DFT results

- Cd4TeSSe2 (P3m1, trigonal), periodic 1/1 multilayer: PBEsol formation energy from the elements -0.51 eV/atom
- SnSTe, 2D sheet, bilayer, parallel stacking, Te over Sn: rev-vdW-DF2 (remark: doubtful) WF 5.79 eV
- Al3PAsSb (P3m1, trigonal): PBEsol formation energy from the elements -0.32 eV/atom
- Pb2Al4CaBaSi2 (P3m1, trigonal), periodic 2/2 multilayer: PBE average volume per atom 26.2 Å³ per atom
- PtS2, sheet, two layers, parallel, S over S: PBE calculated direct gap E_g,dir 1.466 eV
- cubic CdCsBr3: PBEsol+D3 calculated energy band gap 0.77 eV; vs experiment: CdCsBr3 (P63/mmc): optical gap = 4.1 eV (experimental value quoted from earlier work)
- HfSTe, 2D sheet, bilayer, 180° twist, Te on top of Te: MS2 density of states within about 0.2 eV of the Fermi energy 0.210 states/eV per atom
- MoNbN2 (P-3m1, trigonal): r2SCAN density of states within about 0.4 eV of the Fermi energy 0.391 states/eV per atom
- AlGaB4N6 (Pm), 1 + 1 superlattice: r2SCAN crystal density 4.119 g/cm^3, average distance from each atom to its closest neighbor 1.593 angstrom, lattice constant a 4.780 angstrom, b lattice parameter 2.765 angstrom, unit-cell parameter c 6.831 angstrom, β angle of the conventional unit cell 90.06 degrees
- Li4TeSeO6 (P1), 2 + 2 superlattice: SevenNet-0 (machine-learned potential) average volume per atom 12.8 Å³ per atom
- Ti2Hf2CN (P2, monoclinic), periodic 2/2 multilayer: LDA density of states within about 0.4 eV of the Fermi energy 0.551 states/eV per atom
- CdMgCs2Br6 (P-3m1, trigonal), periodic 1/1 multilayer: HSE06@PBE calculated energy band gap 4.50 eV
- PdCo (R-3m, rhombohedral), periodic 1/1 multilayer: PBEsol net magnetization 1.07 Bohr magnetons per atom; vs experiment: PdCo (Fm-3m): saturation moment per atom = 1.16 μB (extrapolated to 0 K and infinite field, magnetic induction)
- ScBiSe2Te, sheet: r2SCAN (remark: doubtful: it includes the strain energy of another functional's geometry) formation energy from the elements -1.06 eV/atom
- PbI2, 2D sheet, bilayer, parallel stacking, I over Pb: r2SCAN+D3(BJ) lattice constant a 4.581 angstrom, average distance from each atom to its closest neighbor 3.244 angstrom, z_max − z_min of the atomic positions 10.91 angstrom, spacing d between monolayer centers in the bilayer 7.149 angstrom
- C, 2D sheet, parallel bilayer, C-on-C stacking: rev-vdW-DF2 adhesion energy between the two layers 0.265 J/m2
- SnPbF2I2 (P4mm, tetragonal): LDA (remark: doubtful: it includes the strain energy of another functional's geometry) formation energy from the elements -1.66 eV/atom
- GaS, 2D sheet: HSE06@PBE calculated direct gap E_g,dir 3.695 eV
- MoSe2, 2D sheet, bilayer, one layer rotated by 180°, Se at the hollow site: HSE06@PBE calculated energy band gap 1.68 eV
- AlGaIn2As2P2 (Pmm2, orthorhombic), periodic 2/2 multilayer: PBE crystal density 4.482 g/cm^3, average distance from each atom to its closest neighbor 2.486 angstrom, lattice constant a 4.124 angstrom, b lattice parameter 8.251 angstrom, unit-cell parameter c 11.72 angstrom, average distance from As to its 4 nearest neighbors 2.564 angstrom
- NaAgTe (P4/nmm): PBEsol crystal density 5.774 g/cm^3, average distance from each atom to its closest neighbor 2.978 angstrom, lattice constant a 4.484 angstrom, unit-cell parameter c 7.394 angstrom, average distance from Te to its 9 nearest neighbors 3.067 angstrom
- TaS2, sheet, two layers, turned 180°, S over S: optB88-vdW density of states within about 0.2 eV of the Fermi energy 0.801 states/eV per atom, adhesion energy between the two layers 0.352 J/m2
- B2TaNbO8 (I-4m2, tetragonal), periodic 1/1 multilayer: GW (G₀W₀@PBEsol) calculated energy band gap 4.58 eV
- Bi2SeTe2, 2D sheet, 2L, θ = 180°, Te atop Bi: PBE+D3(BJ) adhesion energy between the two layers 0.404 J/m2
- WSeTe, 2D sheet, bilayer, parallel stacking, Te over W: PBE+D3(BJ) calculated energy band gap 0.76 eV
- NiCoMn (I4mm, tetragonal): MEAM (force field) polycrystalline shear modulus in the Voigt-Reuss-Hill approximation 69.78 GPa, modulus of elasticity (Hill average) 185.2 GPa, c11 293.1 GPa, c12 101.7 GPa, c13 144.8 GPa, c33 238.2 GPa
- VWSe2Te2 (P3m1, trigonal): PBE+D3(BJ) crystal density 8.304 g/cm^3, average distance from each atom to its closest neighbor 2.573 angstrom, lattice constant a 3.396 angstrom, unit-cell parameter c 12.98 angstrom, average distance from Se to its 3 nearest neighbors 2.508 angstrom
- ordered PtGe0.5Si0.5 (Pmc2_1, orthorhombic): r2SCAN average volume per atom 15.8 Å³ per atom
- Pt2NiCoFe4 (Pmmm, orthorhombic), periodic 1/1 multilayer: EAM (force field) average volume per atom 11.9 Å³ per atom
- Sc2BiYO6 (P-6m2, hexagonal), periodic 2/2 multilayer: MACE-MPA-0 (machine-learned potential) formation energy from the elements -3.07 eV/atom
- Nb2CN (P-6m2, hexagonal), periodic 2/2 multilayer: PBE average volume per atom 11.2 Å³ per atom
- Hf2S2TeSe (P3m1): PBEsol (remark: doubtful: it includes the strain energy of another functional's geometry) formation energy from the elements -1.34 eV/atom